Computed values

Crystal, Space group, System, Functional, Remark, Result, measured
Zn2Sn2AsBi2Sb, #1, -, GGA-PBEsol, -, N(E) within ~0.4 eV of E_F 0.100 states/eV per atom; maximum zone-centre vibrational frequency of the computational cell 230.7 cm^-1; enthalpy of mixing ΔH_mix from the C2 end members Zn2Sn2AsSb3 and Zn2Sn2AsBi3 -0.597 meV atom⁻¹, -
Zr3Co4Ge4, #71, "under biaxial strain of -2.4% in the (001) plane, other dimensions fixed", r2SCAN+rVV10, -, N(E) within ~0.4 eV of E_F 0.624 states/eV per atom; E_strained − E_unstrained 23.85 meV atom⁻¹; average in-plane stress (tensile positive) -11.62 GPa, -
Ca4Pd4ZnAg, #12, -, r2SCAN+D3(BJ), -, N(E) within ~0.4 eV of E_F 0.359 states/eV per atom; enthalpy of mixing ΔH_mix from the Immm end members Ca2Pd2Zn and Ca2Pd2Ag -5.161 meV atom⁻¹, -
Mo2Pt2Se7Te, P3m1, -, GFN1-xTB (tight binding), -, N(E) within ~0.4 eV of E_F 0.743 states/eV per atom, -
Co4AlIn2Ge, Pmmm, -, PBEsol+SOC, -, N(E) within ~0.4 eV of E_F 0.653 states/eV per atom; maximum local spin moment 0.593 μ_B; largest orbital moment magnitude on any atom 0.033 μ_B, -
Al4PtNi, #10, -, LDA, -, N(E) within ~0.4 eV of E_F 0.347 states/eV per atom, -
Ti2Mo2Se5Te3, #156, -, LDA, -, N(E) within ~0.4 eV of E_F 0.416 states/eV per atom, -
B2 CaPd, -, -, r²SCAN, -, N(E) within ~0.4 eV of E_F 0.341 states/eV per atom, -
B5N2SbPAs, Cm, -, HSE06, -, N(E) within ~0.4 eV of E_F 0.037 states/eV per atom, -
ScZrSi2As2, P4mm, -, HSE12s, -, N(E) within ~0.4 eV of E_F 0.413 states/eV per atom, -
Zr2VC3, #123, -, r2SCAN+SOC, -, N(E) within ~0.4 eV of E_F 0.372 states/eV per atom, -
YZr2Pt3, #123, -, vdW-DF2, -, N(E) within ~0.4 eV of E_F 0.982 states/eV per atom, -
YRhC2, C2, -, HSE06, -, N(E) within ~0.4 eV of E_F 0.127 states/eV per atom, -
ordered Sn2Se1.5S1.5, #10, -, rVV10, -, N(E) within ~0.4 eV of E_F 0.466 states/eV per atom; maximum zone-centre vibrational frequency of the computational cell 237.9 cm^-1; enthalpy of mixing ΔH_mix from the R-3m end members Sn2Se3 and Sn2S3 6.723 meV atom⁻¹, -
Ta2VN3, P-62c, -, LDA, -, N(E) within ~0.4 eV of E_F 0.285 states/eV per atom, -
FeN, I4/mmm, -, PBEsol+SOC, -, N(E) within ~0.4 eV of E_F 1.146 states/eV per atom; maximum local spin moment 1.984 μ_B; largest orbital moment magnitude on any atom 0.039 μ_B, -
WTi2C2Si, #194, -, r²SCAN, -, N(E) within ~0.4 eV of E_F 0.457 states/eV per atom, -
vanadyl molybdate, #85, -, rVV10, -, N(E) within ~0.4 eV of E_F 0.123 states/eV per atom; near-E_F spin polarization 44.79 %; maximum local spin moment 0.643 μ_B, "ordered moment 0.41 μB (for V, 2 K, neutron powder diffraction)"
SrGaB2S6, R-3, -, LDA, -, N(E) within ~0.4 eV of E_F 0.619 states/eV per atom, -
In4NSb2As, #25, -, r²SCAN, -, N(E) within ~0.4 eV of E_F 0.155 states/eV per atom; maximum zone-centre vibrational frequency of the computational cell 460.8 cm^-1; enthalpy of mixing ΔH_mix from the Pmm2 end members In4NAs3 and In4NSb3 35.84 meV atom⁻¹, -
Ti2NbFe2Pd, #139, -, LDA, -, N(E) within ~0.4 eV of E_F 0.854 states/eV per atom, -
Cu5Sn, P2/m, -, HSE12s+SOC, -, N(E) within ~0.4 eV of E_F 0.214 states/eV per atom, -
ordered Mo0.5W0.5Pt5, #12, -, TPSS, -, N(E) within ~0.4 eV of E_F 0.978 states/eV per atom, -
Ga5AgS8, F-43m, on the lattice of Sc5AgS8, optB86b-vdW, -, N(E) within ~0.4 eV of E_F 0.304 states/eV per atom, -
Co3NiSi2, P-4m2, -, r2SCAN+rVV10, -, N(E) within ~0.4 eV of E_F 0.951 states/eV per atom, -
W2ZnO4, #227, -1.5% (111) biaxial strain, GGA-PBEsol, -, N(E) within ~0.4 eV of E_F 0.397 states/eV per atom; E_strained − E_unstrained 1.628 meV atom⁻¹; average in-plane stress (tensile positive) -1.462 GPa, -
TaNbVN3, #143, -, MS2, -, N(E) within ~0.4 eV of E_F 0.262 states/eV per atom, -
TiAl2, #194, constrained to the ScAl2 lattice, HSEsol+SOC, "doubtful: the average over energy may be far from the value at the Fermi level itself, and can even change the other way", N(E) within ~0.4 eV of E_F 0.329 states/eV per atom, -
Ta6C5, #12, +1% (001) biaxial strain, r²SCAN, -, N(E) within ~0.4 eV of E_F 0.309 states/eV per atom; E_strained − E_unstrained 4.005 meV atom⁻¹; average in-plane stress (tensile positive) 5.189 GPa, -
VCrTi2Ta2C6, #5, -, r2SCAN+rVV10, doubtful, N(E) within ~0.4 eV of E_F 0.313 states/eV per atom; near-E_F spin polarization -10.87 %; maximum local spin moment 2.130 μ_B, -
Rh5PtAu2Zn4, #139, -, r²SCAN, -, N(E) within ~0.4 eV of E_F 0.918 states/eV per atom; maximum zone-centre vibrational frequency of the computational cell 244.2 cm^-1; enthalpy of mixing ΔH_mix from the P4/mmm end members Pt3AuZn2 and Rh3AuZn2 -4.104 meV atom⁻¹, -
Si2GeC, #115, -, HSE06, -, N(E) within ~0.4 eV of E_F 0.098 states/eV per atom, -